First-principles data

[GGA-PBEsol] SnCdCu2STe3 (No. 8), at 1 GPa: calculated band gap = 0.00 eV
[r²SCAN] MgAg2SiTe4 (I-4): calculated smallest direct gap = 1.322 eV
[r2SCAN-L] AlGaPd2Zn4 (No. 187): density of states within about 0.2 eV of the Fermi level = 0.235 states/eV per atom
[LDA] In6S2Se2Te5 (No. 12): density of states within about 0.4 eV of the Fermi level = 0.272 states/eV per atom
[LDA] Nb2S (No. 129), uniaxial strain ∥ [110]: +3%: density of states within about 0.2 eV of the Fermi level = 0.661 states/eV per atom, energy relative to the unstrained cell = 11.23 meV/atom, uniaxial stress, positive in tension = 7.300 GPa
[r²SCAN] TiNbTa2N4 (No. 25): electron-phonon coupling constant λ = 0.353, electrons' mean free path at 300 K = 4.961 nm
[rSCAN] Al4GaSb2N3 (No. 5) (remark: doubtful: it includes the strain energy of another functional's geometry): formation energy = -0.58 eV per atom
[PET-OMAD-S (machine-learned potential)] AuScGe (No. 216), uniaxial strain ∥ [111]: +0.8%: energy relative to the unstrained cell = 0.541 meV/atom, uniaxial stress, positive in tension = 1.120 GPa
[r²SCAN] Sn2Ni3Cu3 (No. 69): lowest optical phonon at the zone centre (negative if imaginary) = 59.76 cm⁻¹
[MACE-MPA-0+D3(BJ) (machine-learned potential)] Mg4SSe2Te (No. 25): bulk modulus = 50 GPa
[HSE] Pt5Au (P4/mmm): volume = 15.5 Å³ per atom
[rVV10] AlCuCOCl4 (No. 2), +1% uniaxial deformation along [100], cell otherwise fixed: lowest optical phonon at the zone centre (negative if imaginary) = 29.71 cm⁻¹
[PET-OMat-S (machine-learned potential)] Ga2In4N5As (No. 156) (remark: without LO-TO splitting): highest zone-center phonon = 595 cm⁻¹
[LDA] FeTa5 (No. 123), +2.4% biaxial (100) strain at constant perpendicular cell length: density of states within about 0.2 eV of the Fermi level = 0.908 states/eV per atom, spin polarisation near the Fermi level = 4.98 %, largest spin moment on one atom = 0.718 μB
[r²SCAN] Ga2In2AsSb3 (No. 25): volume = 30.3 Å³ per atom
[MACE-MPA-0 (machine-learned potential)] PtScP (No. 216): lowest optical phonon at the zone centre (negative if imaginary) = 181.3 cm⁻¹
[LDA] AgK2F5 (No. 123): formation energy = -2.17 eV per atom
[LDA] Al3As2Sb (Cmc21): hole mass (harmonic mean over directions) = 0.253 m_e
[rVV10] Ge2NiF6 (No. 147): density = 4.169 g/cm³, mean distance to the nearest neighbour = 1.991 Å, lattice constant a = 5.888 Å, lattice constant c = 4.217 Å, mean distance from the Ge site to its 9 nearest neighbours = 2.687 Å
[r²SCAN] Zn2PtHf (No. 216): density = 13.19 g/cm³, mean distance to the nearest neighbour = 2.742 Å, lattice constant a = 6.333 Å, mean distance from the Pt site to its 8 nearest neighbours = 2.742 Å
[PET-OMat-S (machine-learned potential)] Al2Fe3Si (No. 164) (remark: without LO-TO splitting): highest zone-center phonon = 392 cm⁻¹
[LDA] AuNiPt4 (No. 123): magnetic moment = 0.07 μB per atom
[r²SCAN] stannite CdCu2GeTe4, uniaxial strain ∥ [001]: -1.6%: volume = 28.5 Å³ per atom
[SOGGA] Al2B3P4Sb (R3m): calculated smallest direct gap = 0.939 eV
[rVV10] LuSBr (Pmmn): formation energy = -2.16 eV per atom
[r²SCAN] AgGa2AsSe2 (I-4m2): formation energy = -0.49 eV per atom
[HSE] AgCuB2S4 (No. 82), -1.2% (100) biaxial strain: calculated smallest direct gap = 2.998 eV, energy relative to the unstrained cell = 2.111 meV/atom, mean in-plane stress, positive in tension = -1.865 GPa
[PET-OMat-S (machine-learned potential)] Ce2BiO2 (I4/mmm): volume = 21.3 Å³ per atom; vs measured: volume 22.35 Å³/atom (diffraction)
[r²SCAN] HfAlSi (P-62m): volume = 16.4 Å³ per atom
[r2SCAN+D3(BJ)] Sn3Ti2S4Se6 (No. 156), in the Hf2Sn3S4Se6 lattice: lowest optical phonon at the zone centre (negative if imaginary) = -86.86 cm⁻¹
[PET-MAD-S 1.6 (machine-learned potential)] MgAgYLa (No. 99) (remark: doubtful: it relaxed to a cell whose proportions differ from the given one's by over 8%): shear modulus (Hill average) = 17.75 GPa, Young's modulus (Hill average) = 46.98 GPa, elastic constant C11 = 57.60 GPa, elastic constant C12 = 33.85 GPa, elastic constant C13 = 39.87 GPa, elastic constant C33 = 56.54 GPa
[r²SCAN] BaCa2SrTaNbO9 (P3m1) (remark: doubtful): hole mass (harmonic mean over directions) = 1.962 m_e